{"formula": "Sb6TeO12", "sg": "R-3", "xc": "SOGGA11", "remark": "doubtful: it includes the strain energy of another functional's geometry", "formation enthalpy [eV atom⁻¹]": -0.82}
{"formula": "Zn2Si2P3Sb", "sg": "C2", "xc": "GGA-PBEsol", "formation enthalpy [eV atom⁻¹]": -0.19}
{"formula": "Pb3Sn2S2Te3", "sg": "Cm", "xc": "PET-OMAD-S (machine-learned potential)", "formation enthalpy [eV atom⁻¹]": -0.40}
{"formula": "Ca4Pd3PtIn2", "sg": "P1", "xc": "PET-OMAD-S (machine-learned potential)", "formation enthalpy [eV atom⁻¹]": -0.75}
{"formula": "TiIr2", "sg": "Cmmm", "xc": "PET-MAD-S 1.6 (machine-learned potential)", "formation enthalpy [eV atom⁻¹]": -0.87}
{"formula": "InAlCl6", "sg": "C2", "xc": "r2SCAN+D3(BJ)", "formation enthalpy [eV atom⁻¹]": -1.64}
{"formula": "Sc6Bi3TeS2", "sg": "C2/m", "xc": "PET-MAD-S 1.6 (machine-learned potential)", "formation enthalpy [eV atom⁻¹]": -1.30}
{"formula": "AuBe5-type UNi5", "experimental value": "formation enthalpy -237.2 kJ/mol (295 K, solution calorimetry in liquid aluminium)", "xc": "r2SCAN-L", "remark": "doubtful: it includes the strain energy of another functional's geometry", "formation enthalpy [eV atom⁻¹]": -0.25}
{"formula": "SnGe5Se3Te3", "sg": "Cm", "xc": "DFT-LDA", "remark": "doubtful: it includes the strain energy of another functional's geometry", "formation enthalpy [eV atom⁻¹]": -0.16}
{"formula": "Ta2Mo3", "sg": "R-3m", "xc": "r2SCAN+SOC", "formation enthalpy [eV atom⁻¹]": -0.19}
{"formula": "Ti3MoC4", "sg": "C2/m", "xc": "PET-OMat-S (machine-learned potential)", "formation enthalpy [eV atom⁻¹]": -0.71}
{"formula": "RhSb3Se4S4", "sg": "C2/m", "xc": "SevenNet-0 (machine-learned potential)", "remark": "doubtful: it includes the strain energy of another functional's geometry", "formation enthalpy [eV atom⁻¹]": -0.21}
{"formula": "pyrochlore Cd2Ta2O7", "xc": "GGA-PBEsol", "formation enthalpy [eV atom⁻¹]": -2.31}
{"formula": "V5Cr4", "sg": "I4/mmm", "xc": "HSE", "remark": "doubtful: it includes the strain energy of another functional's geometry", "formation enthalpy [eV atom⁻¹]": 0.36}
{"formula": "Ca2BiSb", "sg": "R3m", "xc": "MS-B86bl", "remark": "doubtful: it includes the strain energy of another functional's geometry", "formation enthalpy [eV atom⁻¹]": -0.76}
{"formula": "TaNb4CN4", "sg": "I4mm", "xc": "GGA-PBEsol", "formation enthalpy [eV atom⁻¹]": -1.06}
{"formula": "Rh5CuAl6", "sg": "Immm", "xc": "SevenNet-l3i5 (machine-learned potential)", "formation enthalpy [eV atom⁻¹]": -0.98}
{"formula": "TlInF3", "sg": "C2/m", "xc": "DFT-LDA", "remark": "doubtful: it includes the strain energy of another functional's geometry", "formation enthalpy [eV atom⁻¹]": -2.22}
{"formula": "Pt2PdB", "sg": "Cmcm", "xc": "DFT-LDA", "remark": "doubtful: it includes the strain energy of another functional's geometry", "formation enthalpy [eV atom⁻¹]": -0.23}
{"formula": "MnCo4", "sg": "I4/m", "xc": "HSE", "remark": "doubtful: it includes the strain energy of another functional's geometry", "formation enthalpy [eV atom⁻¹]": -0.14}
{"formula": "InSe3", "sg": "P1", "case": "atomically thin sheet, 1 layer", "xc": "PET-OMat-S+D3(BJ) (machine-learned potential)", "formation enthalpy [eV atom⁻¹]": -0.16}
{"formula": "Ti3S5Te", "sg": "P31m", "xc": "PET-OMat-S (machine-learned potential)", "remark": "doubtful: it includes the strain energy of another functional's geometry", "formation enthalpy [eV atom⁻¹]": -1.19}
{"formula": "ZnN6", "sg": "C2", "experimental value": "ZnN6 (phase not stated): formation enthalpy 52 kcal/mol, or 0.322 eV/atom (298.15 K)", "xc": "DFT-LDA", "remark": "doubtful: it includes the strain energy of another functional's geometry", "formation enthalpy [eV atom⁻¹]": 0.13}
{"formula": "HfTi2C2N", "sg": "I4mm", "xc": "SevenNet-l3i5 (machine-learned potential)", "formation enthalpy [eV atom⁻¹]": -1.17}
{"formula": "Rh3Pt5", "sg": "I4/mmm", "xc": "r²SCAN", "formation enthalpy [eV atom⁻¹]": -0.01}
{"formula": "Mg3Al2SiO8", "sg": "Cm", "xc": "r²SCAN", "formation enthalpy [eV atom⁻¹]": -2.98}
{"formula": "NaBaHgBi", "sg": "F-43m", "xc": "r²SCAN", "formation enthalpy [eV atom⁻¹]": -0.74}
{"formula": "Nb6WPt", "sg": "I4/mmm", "xc": "r²SCAN", "formation enthalpy [eV atom⁻¹]": -0.17}
{"formula": "MnNiSn", "sg": "P6_3/mmc", "xc": "HSE", "remark": "doubtful: it includes the strain energy of another functional's geometry", "formation enthalpy [eV atom⁻¹]": -0.24}
{"formula": "Ba6GaBi2", "sg": "P-62m", "xc": "GGA-PBEsol", "formation enthalpy [eV atom⁻¹]": -0.63}
{"formula": "TaV2 Laves phase", "sg": "Fd-3m", "xc": "RPA@r2SCAN", "formation enthalpy [eV atom⁻¹]": -0.10}
{"formula": "Sc4SbTe3", "sg": "I4/mmm", "xc": "SevenNet-l3i5 (machine-learned potential)", "formation enthalpy [eV atom⁻¹]": -1.14}